Task: estimate the DFT-PBEsol result for ScCa2Se3 [Immm].
Answer: N(E) within ~0.2 eV of EF 0.377 states/eV per atom

Q: What does DFT-HSE06 give for Sn5Ge4Si [Imm2] (at 4 GPa) (remark: doubtful)?
A: The computed E_gap is 0.27 eV.

Task: estimate the DFT (LDA) result for TiSnO4 [I-4m2] (+1.5% biaxial strain in the (001) plane).
Answer: average volume per atom 12.4 A^3/atom

Q: What does SCAN0 give for K4SiCN4 [C2/m]?
A: The computed min. direct gap is 3.300 eV.

Task: estimate the WC result for Cu2Mg2Ba3As4 [P-3m1].
Answer: average volume per atom 25.3 A^3/atom

Task: estimate the DFT-PBEsol result for Pt9TiHf2 [P-3m1] (remark: without LO-TO splitting).
Answer: highest-frequency Γ mode without LO–TO splitting 207 cm-1

Q: What does PET-OMAD-S (machine-learned potential) give for ZnZrF6 [R-3] (+0.8% uniaxial strain along [0001])?
A: The energy difference ΔE with respect to the unstrained lattice is 0.135 meV atom⁻¹ and the σ (uniaxial, tension positive) is 0.327 GPa.

Task: estimate the HSE06+D3(BJ) result for Mo3TiS6Te2 [P3m1].
Answer: formation energy from the elements -0.93 eV per atom

Q: What does rev-vdW-DF2 give for MgBaAsF [P4/nmm]?
A: The computed E_gap is 1.82 eV.

Task: estimate the HISS result for Sn2Mn2Ba [I4/mmm] (+1.5% shear strain between [100] and [001]).
Answer: net magnetic moment μ 0.00 μB/atom

Task: estimate the vdW-DF-cx result for roquesite (copper indium sulfide).
Answer: average volume per atom 21.4 A^3/atom
In the lab, it shows a volume of 21.04 Å³/atom (diffraction).

Task: estimate the DFT-HSE06 result for Si4C3Ge [Pmm2].
Answer: lowest zone-centre optic mode frequency (negative when imaginary) 140.5 cm-1

Task: estimate the LAK result for Nb2TiCN2 [I4/mmm].
Answer: N(E) within ~0.2 eV of EF 0.329 states/eV per atom

Q: What does DFT-PBEsol give for Mo5W3 [P4mm]?
A: The lowest zone-centre optic mode frequency (negative when imaginary) is 73.53 cm-1, the basal-plane resistivity due to electron-phonon scattering at room temperature is 5.732 μΩ cm, the phonon-limited resistivity along the c axis at room temperature is 7.239 μΩ cm, the λep is 0.357 and the electronic MFP λe (T = 300 K) is 13.20 nm.

Q: What does DFT-r2SCAN give for AlHf2Ti [P4/mmm] (on the lattice of HgHf2Ti)?
A: The lowest zone-centre optic mode frequency (negative when imaginary) is 84.53 cm-1.

Q: What does DFT-HSE06 give for AlIn3Se4 [Pm-3m]?
A: The computed E_gap is 0.00 eV.

Task: estimate the TASK result for NaK2OI [P4/mmm] (remark: doubtful).
Answer: hole effective mass (harmonic mean over directions) 2.056 m0

Q: What does DFT-HSE06 give for MgGe2Zn2O5 [R3m]?
A: The formation energy from the elements is -1.29 eV per atom.

Task: estimate the DFT-r2SCAN result for SnMn4Sr4Ge3 [I4mm] (remark: not the ground state; doubtful).
Answer: VRH shear modulus G 31.64 GPa, E_VRH 76.38 GPa, maximum zone-centre vibrational frequency of the computational cell 205.9 cm-1, VRH Poisson's ratio 0.207, longitudinal sound velocity vl (polycrystalline) 4.187 km/s and polycrystalline transverse sound velocity 2.546 km/s

Task: estimate the DFT-PBEsol result for Ag2ZnGeTe4 [I-42m].
Answer: N(E) within ~0.2 eV of EF 0.131 states/eV per atom, VRH shear modulus G 15.57 GPa, E_VRH 42.24 GPa, single-crystal elastic constant C11 60.72 GPa, single-crystal elastic constant C12 40.86 GPa and single-crystal elastic constant C13 43.21 GPa

Task: estimate the TPSS result for titanium nitride [P63/mmc].
Answer: computed E_gap 0.00 eV
When TiN (rock-salt (B1), Fm-3m) is measured, the band gap is 0 eV (a metal, no gap).

Task: estimate the MACE-MPA-0 (machine-learned potential) result for In2AlY3O9 [Cc].
Answer: maximum zone-centre vibrational frequency of the computational cell 646.8 cm-1 and ΔH_mix relative to YInO3 (P63cm) and YAlO3 (P63cm) -3.072 meV atom⁻¹

Task: estimate the DFT-HSE06 result for CdPb6STe6 [R3m] (-1.5% biaxial strain in the (0001) plane).
Answer: a-axis lattice constant 4.441 angstrom, lattice constant c 78.32 angstrom, crystallographic density Dx 8.018 g cm⁻³, mean NN distance 3.141 angstrom, shortest bond length from Pb to its first coordination sphere 3.015 angstrom and maximum distance from Pb to its first-shell neighbors 3.241 angstrom

Q: What does rVV10 give for PtWS2Se2 [C2/m] (remark: doubtful: it relaxed to a cell whose proportions differ from the given one's by over 8%)?
A: The average volume per atom is 20.9 A^3/atom.

Task: estimate the DFT-HSE06 result for Zn2SnSiAs4 [I-4].
Answer: crystallographic density Dx 5.090 g cm⁻³, mean NN distance 2.429 angstrom, a-axis lattice constant 5.755 angstrom, lattice constant c 11.37 angstrom and mean separation ⟨d⟩ between zinc and its 4 closest neighbors 2.481 angstrom

Task: estimate the DFT-PBEsol result for Ba2ZnP2 [Ibam].
Answer: formation energy from the elements -0.94 eV per atom

Task: estimate the r²SCAN+D3(BJ) result for AlGa2ScN4 [Pmm2].
Answer: computed min. direct gap 3.247 eV

Task: estimate the BEEF-vdW result for SrIrGe2 [R-3m].
Answer: average volume per atom 21.8 A^3/atom

Q: What does DFT-r2SCAN give for ditungsten carbide [I4/mcm]?
A: The average volume per atom is 11.9 A^3/atom.

Task: estimate the PET-OMat-S (machine-learned potential) result for Ag4SnSb [P4/mmm].
Answer: single-crystal elastic constant C11 67.86 GPa, single-crystal elastic constant C12 70.50 GPa, single-crystal elastic constant C13 58.23 GPa, single-crystal elastic constant C33 128.9 GPa and single-crystal elastic constant C44 23.27 GPa

Task: estimate the DFT-r2SCAN result for Al6AgBa [P4/mmm].
Answer: N(E) within ~0.2 eV of EF 0.274 states/eV per atom

Task: estimate the DFT-r2SCAN result for SrN3Br [P21/m] (on the lattice of SrN3Cl).
Answer: mean NN distance 1.855 angstrom and average nearest-neighbor distance at the 16-coordinate Br site 3.335 angstrom